DFT results

When TaScSr2O6 in P4/mmm, tetragonal is calculated with SOGGA, the calculated lowest direct bandgap is 2.826 eV.

As measured, N2 (Pa-3) has an optical gap of 8.5 eV (film, 6 K, VUV absorption). When N in Immm (at 4.5 GPa) is calculated with PBE0, the calculated lowest direct bandgap is 9.755 eV.

In the lab, Al0.5In0.5N (alloy, wurtzite, P63mc) shows an optical gap of 2.56 eV (film, sputtered on sapphire, degenerate n-type 10^20-10^21 cm-3, Burstein-Moss shifted). When AlInN2 in R3m, rhombohedral (under biaxial strain of +3% in the (10-10) plane, other dimensions fixed) is calculated with MN15-L, the calculated lowest direct bandgap is 0.744 eV.

When Ga2In3P3As2 in R3m, rhombohedral is calculated with HSE, the calculated lowest direct bandgap is 0.748 eV and the reciprocal of the direction-averaged inverse hole effective mass is 0.167 m₀.

When Ga2In3P4Sb in Cm, monoclinic (under +2.25% shear between [100] and [010]) is calculated with r²SCAN, the calculated lowest direct bandgap is 0.818 eV.

We ran HSE on AgSrSCl in P4/nmm, tetragonal (uniaxial strain ∥ [001]: +2.4%) and found that its calculated lowest direct bandgap is 2.110 eV.

When In2Zn2MgO6 in R3m, rhombohedral (under biaxial strain of +2% in the (11-20) plane, other dimensions fixed) is calculated with HISS, the calculated lowest direct bandgap is 3.412 eV.

We ran r2SCAN+rVV10 on HgGa4As4Se in R3m and found that its calculated lowest direct bandgap is 0.487 eV.